DFT-LDA predicts that ScNi4Li [F-43m] (on the lattice of ScNi4Cu) has a calculated electronic band gap of 0.0 eV.

SCAN gives orthorhombic ordered GeS0.75Te0.25 [Amm2] a calculated electronic band gap of 0.2 eV.

BLYP+U+SOC gives trigonal AlNdSi2 [P-3m1] (ε_biax = +2.4% in the (0001) plane, all other strains zero) a calculated electronic band gap of 0.0 eV.

HSE03 gives Rh5Pt [P4/mmm] (on the lattice of Rh5Co) a calculated electronic band gap of 0.0 eV.

DD-RSH-CAM gives B5P2AsSb2 [C2] a calculated electronic band gap of 1.7 eV.

DFT (PBEsol) predicts that monoclinic AlCo3Ge2WZr2 [Pm] has a calculated electronic band gap of 0.0 eV.

r²SCAN+D3(BJ) gives triclinic I2S2Zr [P-1] (ε_biax = +1.5% in the (001) plane, all other strains zero) a calculated electronic band gap of 1.5 eV.

HSE06 hybrid DFT predicts that orthorhombic BiO7Sc3 [Cmcm] (in the unit cell of Y3BiO7) has a calculated electronic band gap of 2.5 eV.

HSE12 predicts that TaAlN [P4/nmm] has a calculated electronic band gap of 0.0 eV.

HSE06+D3 gives tetradymite-type Sb2SeTe2 (under +3.6% shear between [1-100] and [0001]) a calculated electronic band gap of 0.3 eV. As measured, unstrained Sb2SeTe2 (R-3m) has a band gap of 0.34 eV (296 K, optical transmission).

HSE03 gives tetragonal Cu4KS3 [P4/mmm] (+1% equibiaxial strain in (001)) a calculated electronic band gap of 0.0 eV. As measured, unstrained Cu4KS3 (P4/mmm) has a band gap of 0 eV (metallic, no gap).

revPBE0 predicts that trigonal CsGeI6Sb [P-31m] has a calculated electronic band gap of 1.4 eV.